Ba2ZnO3 (No. 15), C dopant on an O site (site 1 of 4), substitution level 1/12 by HSE06 → a 5.998 Å, lattice parameter b 11.33 Å, lattice parameter c 12.59 Å, average distance from the dopant site to its 2 nearest neighbors 2.011 Å, volumetric strain based on volume per atom 1.964 %
Be2CuGaS4 (I-42m) by r²SCAN → a 5.079 Å, lattice parameter c 10.20 Å
Zn3Mo2O9 (P21/m), Ga substituting for Zn (site 3 of 3), 1 in 6 by PBEsol → a 7.764 Å, lattice parameter b 7.043 Å, lattice parameter c 8.489 Å, average distance from the dopant site to its 5 nearest neighbors 1.940 Å, volumetric strain based on volume per atom -1.552 %
BaCu2O2 (I41/amd), K substituting for Ba, 1 in 6 by r²SCAN → a 5.755 Å, lattice parameter c 9.966 Å, average distance from the dopant site to its 6 nearest neighbors 2.913 Å, volumetric strain based on volume per atom 0.117 %
Ag2SiS3 (No. 36), Ga dopant on a Si site, substitution level 1/6 by r²SCAN → a 11.45 Å, lattice parameter b 7.060 Å, lattice parameter c 6.345 Å, average distance from the dopant site to its 4 nearest neighbors 2.287 Å, volumetric strain based on volume per atom 0.248 %
TaNi2Si2 (Fmmm) by r²SCAN → a 5.056 Å, lattice parameter b 5.058 Å, lattice parameter c 9.894 Å, ρ_calc 9.306 g/cc, ⟨dNN⟩ 2.337 Å, average bond length from Ta to its 16 closest atoms 2.914 Å
TiTcPtAl (F-43m), Ge substituting for Al, 12.5% Ge by r²SCAN → a 6.132 Å, average distance from the dopant site to its 8 nearest neighbors 2.663 Å, volumetric strain based on volume per atom 0.160 %
Ta2IrGa3 (No. 194), Zr dopant on a Ta site, substitution level 1/12 by r²SCAN → a 5.116 Å, lattice parameter c 8.093 Å, average distance from the dopant site to its 16 nearest neighbors 3.019 Å, volumetric strain based on volume per atom 0.785 %
MgCd4Zn3S8 (P3m1), As substituting for S (site 5 of 8), 1 in 24 by r²SCAN → a 3.993 Å, lattice parameter c 26.57 Å, average distance from the dopant site to its 4 nearest neighbors 2.523 Å, volumetric strain based on volume per atom 0.523 %
Y2Cu2Te (P-6m2), Mn substituting for Cu (site 2 of 2), 5.56% Mn by r²SCAN → a 4.125 Å, lattice parameter c 7.904 Å, average distance from the dopant site to its 3 nearest neighbors 2.406 Å, volumetric strain based on volume per atom 0.563 %
stibnite Sb2S3 by r2SCAN+D3(BJ) → a 11.46 Å, lattice parameter b 3.836 Å, lattice parameter c 11.20 Å [lab value: a = 11.311, b = 3.839, c = 11.223 Å (diffraction, on the paper's own axes)]
ScAg2Al3 (No. 191) by r²SCAN → a 5.346 Å, lattice parameter c 4.323 Å, ρ_calc 5.303 g/cc, ⟨dNN⟩ 2.728 Å, average bond length from Ag to its 6 closest atoms 2.656 Å